With GW (G₀W₀@PBE), we obtain for InY2AlN4 (P3m1) a calculated band gap of 1.8 eV.
In the lab, ZrO2 (P21/c) at ambient pressure shows a band gap of 5.5 eV. Calculations on monoclinic ZrO2 (P21/c) (at 7.5 GPa) with rSCAN yield a calculated band gap of 4.6 eV.
With LAK, we obtain for Cu2La (P6/mmm, hexagonal) (at p = 1.5 GPa) a calculated band gap of 0.0 eV.
Calculations on Zr5AuSn3 (P63/mcm) with PBEsol yield a calculated band gap of 0.0 eV.
Calculations on MgSrBr4 (P4/mmm, tetragonal) with GW (G₀W₀@PBE) yield a calculated band gap of 3.8 eV.
Calculations on GeSnO2 (P4mm) with HSE06@PBE yield a calculated band gap of 1.0 eV.
Calculations on ordered CdS0.5Se0.5 (Pm, monoclinic) (-0.5% [100] uniaxial strain) with HSE06@PBE yield a calculated band gap of 1.6 eV.
With HSEsol, we obtain for Al3As2Sb (P3m1, trigonal) (in the Al3P2Sb lattice) a calculated band gap of 1.1 eV.